Computed values

At the HSE06 hybrid DFT level, ThAu2As2 (space group P-3m1) shows a calculated band-gap energy of 0.19 eV.

At the r2SCAN meta-GGA level, Ba2InO3Br (space group P4/nmm, tetragonal) shows a calculated band-gap energy of 2.53 eV.

According to HSE06 hybrid DFT, Na2MnSbCl (space group P4/nmm, tetragonal) has a calculated band-gap energy of 1.40 eV.

At the GW (G₀W₀@r2SCAN) level, NaBeP (space group P63/mmc) shows a calculated band-gap energy of 2.65 eV.

At the HSE06 hybrid DFT level, Lu2CI2 (space group R-3m, rhombohedral) shows a calculated band-gap energy of 1.08 eV.

At the DD-r2SCANH with spin-orbit coupling level, LiBaF3 (space group Pm-3m) shows a calculated band-gap energy of 11.47 eV. In experiments on it, the band gap is 9.8 eV.

At the G0W0 with spin-orbit coupling level, NaBaSb (space group P-62m, hexagonal) shows a calculated band-gap energy of 1.61 eV.

According to r2SCAN meta-GGA, KCuSn4Te5 (space group I-4, tetragonal) has a calculated band-gap energy of 0.79 eV.

According to r2SCAN+rVV10, TlTaS3 (space group Pnma) has a calculated band-gap energy of 0.55 eV. Experiment gives TlTaS3 (Pnma) an optical gap of 0.78 eV (at an unstated temperature).

At the HSE06 hybrid DFT level, CsPbF3 (space group R3m, rhombohedral) shows a calculated band-gap energy of 6.27 eV.

According to r2SCAN+rVV10, Pt3HgTl2 (space group P6/mmm, hexagonal) has a calculated band-gap energy of 0.00 eV.

At the r2SCAN meta-GGA level, Mg2Ga2Al (space group Fdd2, orthorhombic) shows a calculated band-gap energy of 0.00 eV.